DFT results

## Cs2MgBeAs2 in Ibam
r2SCAN+rVV10 results
volume per atom: 27.4 Å³ per atom

## hafnium manganese arsenide HfMnAs2 in P-3m1
r2SCAN meta-GGA results
volume per atom: 19.1 Å³ per atom

## PtSnGe in P21
r2SCAN meta-GGA results
volume per atom: 20.8 Å³ per atom

## potassium gallium telluride KGaTe2 in I4/mcm
r2SCAN meta-GGA results
volume per atom: 32.7 Å³ per atom

## NbPtAl in P-62m
r2SCAN meta-GGA results
volume per atom: 16.5 Å³ per atom

## tantalum ditelluride (TaTe2) in R-3c
optB86b-vdW results
volume per atom: 28.1 Å³ per atom
experimental value: TaTe2 (C2/m): volume 26.32 Å³/atom (diffraction)

## Hg2AlBr5 in P21
r2SCAN+rVV10 results
volume per atom: 31.8 Å³ per atom

## mercury aluminum sulfide HgAl2S4 in P-42c
r2SCAN+rVV10 results
volume per atom: 22.3 Å³ per atom
experimental value: HgAl2S4 (I-4): volume 22.07 Å³/atom (diffraction)

## Tc3Co intermetallic in P6_3/mmc
OFR2 results
volume per atom: 13.0 Å³ per atom

## GdHfO2N in Pnma
r2SCAN meta-GGA results
volume per atom: 13.1 Å³ per atom

## CsLaSi2Te2O12 in P-3
DFT (PBEsol) results
volume per atom: 14.3 Å³ per atom

## Na4MgAl2GeO8 in Pc
r2SCAN meta-GGA results
volume per atom: 12.8 Å³ per atom

## ordered Mg0.75Zn0.25BeTe2 in P1
r2SCAN+rVV10 results
volume per atom: 26.9 Å³ per atom

## SmMgSi in P-62m
r2SCAN meta-GGA results
volume per atom: 22.5 Å³ per atom

## cesium tin oxide Cs2Sn2O3 in I2_13
r2SCAN meta-GGA results
volume per atom: 26.2 Å³ per atom
experimental value: Cs2Sn2O3 (Pnma): volume 26.63 Å³/atom (diffraction)

## Au2AlO2 in P-3m1
r2SCAN meta-GGA results
volume per atom: 12.1 Å³ per atom

## ScPt7 intermetallic in Fm-3m
r2SCAN meta-GGA results
volume per atom: 15.6 Å³ per atom

## Ga4As2O9 in Pbam
r2SCAN+rVV10 results
volume per atom: 12.2 Å³ per atom

## lutetium tin oxide Lu4Sn3O12 in P-1
r2SCAN meta-GGA results
volume per atom: 12.6 Å³ per atom

## BeGaSiN3 in Pna2_1
HSE06 hybrid DFT results
volume per atom: 9.2 Å³ per atom

## Ti6Re2Os3Hg5 intermetallic in P4/mmm
r2SCAN+rVV10 results
volume per atom: 17.4 Å³ per atom

## Fe2Co9Ru intermetallic in P-3m1
r2SCAN meta-GGA results
volume per atom: 11.4 Å³ per atom

## terbium copper silicide TbCuSi in P6_3/mmc
r2SCAN meta-GGA results
volume per atom: 18.7 Å³ per atom

## barium cobalt oxide Ba3CoO5 in P4/ncc
r2SCAN+rVV10 results
volume per atom: 16.9 Å³ per atom